When Hf2W3N5 (R-3m) is calculated with PET-OMAD-S (machine-learned potential), the cell volume per atom is 10.5 Å^3/atom. We ran DFT (r2SCAN) on ordered Hf0.6Zr0.4O2 (I4/mmm) and found that its cell volume per atom is 10.8 Å^3/atom. When C54-TiSi2 (ε_[100] = +0.75%, uniaxial) is calculated with DFT (r2SCAN), the DOS near EF (about ±0.2 eV) is 0.349 states/eV per atom. We ran DFT-PBE on ZnO (+1% [0001] uniaxial strain, lateral dimensions fixed) and found that its lowest zone-centre optic mode frequency (negative when imaginary) is 92.18 cm⁻¹. We ran DFT-PBE on Sc4InAlN6 (C2/m) (ε_[001] = -1%, uniaxial) (remark: without LO-TO splitting) and found that its highest Γ-point phonon frequency is 669 cm⁻¹. When NaO3Cl (P2_1/m) is calculated with hybrid DFT (HSE06), the computed electronic band gap is 6.83 eV. We ran DFT-PBE on ordered SnS1.75Se0.25 (R3m) (+1.5% [1-100] uniaxial strain, lateral dimensions fixed) and found that its computed lowest direct bandgap is 0.947 eV. When Ta2NbN3 (P-6) is calculated with DFT-PBE, the heat of formation is -1.18 eV atom⁻¹. When CdZn5S4Se2 (P3m1) (+1.6% [1-100] uniaxial strain, lateral dimensions fixed) is calculated with MACE-MPA-0+D3(BJ) (machine-learned potential), the strain energy Es is 1.780 meV atom⁻¹ and the uniaxial stress (+ tensile, − compressive) is 1.627 GPa. We ran DFT-PBE on hexagonal close-packed Cd (biaxially strained by +2% in the (0001) plane, cell otherwise fixed) and found that its DOS near EF (about ±0.2 eV) is 0.317 states/eV per atom and its average in-plane stress (tensile positive) is 2.079 GPa. When LaScAl2O6 (R32) is calculated with MACE-MPA-0 (machine-learned potential) (remark: without LO-TO splitting), the highest Γ-point phonon frequency is 737 cm⁻¹. We ran GFN1-xTB (tight binding) on ordered Ge0.4Si0.6 (C2/m) and found that its cell volume per atom is 22.9 Å^3/atom. We ran PET-OMat-S (machine-learned potential) on InGaAlN3 (Cm) (+1.2% isotropic strain within the (010) plane) and found that its cell volume per atom is 12.9 Å^3/atom. We ran DFT-PBEsol on alpha-NiS (P6_3/mmc) (-1.2% isotropic strain within the (0001) plane) (remark: without LO-TO splitting) and found that its highest Γ-point phonon frequency is 295 cm⁻¹. In the lab, unstrained NiS (R3m) shows a highest zone-centre phonon of 370 cm⁻¹ (Raman). We ran rSCAN on Co3NiSi4 (R3) (remark: doubtful: it includes the strain energy of another functional's geometry) and found that its heat of formation is -0.47 eV atom⁻¹. We ran CHGNet 0.3.0+D3(BJ) (machine-learned potential) on Ga2AlN3 (P3m1) (pressurized to 4 GPa) and found that its cell volume per atom is 10.9 Å^3/atom. When a 2D sheet of LiAlI4 is calculated with r2SCAN+rVV10 (remark: doubtful: it includes the strain energy of another functional's geometry), the heat of formation is -1.11 eV atom⁻¹. We ran PET-OMAD-S (machine-learned potential) on AgInBi2 (Immm) (-2% isotropic strain within the (001) plane) and found that its strain energy Es is 3.720 meV atom⁻¹ and its average in-plane stress (tensile positive) is -1.128 GPa. When ordered Sn0.5Si0.5O2 (I4_1md) is calculated with optB88-vdW, the computed lowest direct bandgap is 2.187 eV. When Li2PtSb (F-43m) (on the lattice of Li2PtGa) is calculated with DFT (r2SCAN), the computed electronic band gap is 0.00 eV. When Ba3HfTi2O9 (Amm2) is calculated with DFT (r2SCAN), the computed lowest direct bandgap is 3.322 eV. When Y2Mn2O7 (Fd-3m) (spins alternating (001) planes) is calculated with DFT-PBEsol, the maximum spin magnetic moment on a single atom is 2.418 Bohr magnetons and the ΔE vs. FM start is -0.36 meV per Mn atom. We ran RPBE on Ge2SiC (P3m1) (biaxially strained by +3% in the (0001) plane, cell otherwise fixed) (remark: doubtful) and found that its DOS near EF (about ±0.2 eV) is 0.092 states/eV per atom. We ran DFT-PBE on Ga7P4As3 (Cm) and found that its average electron effective mass is 0.08 m_0.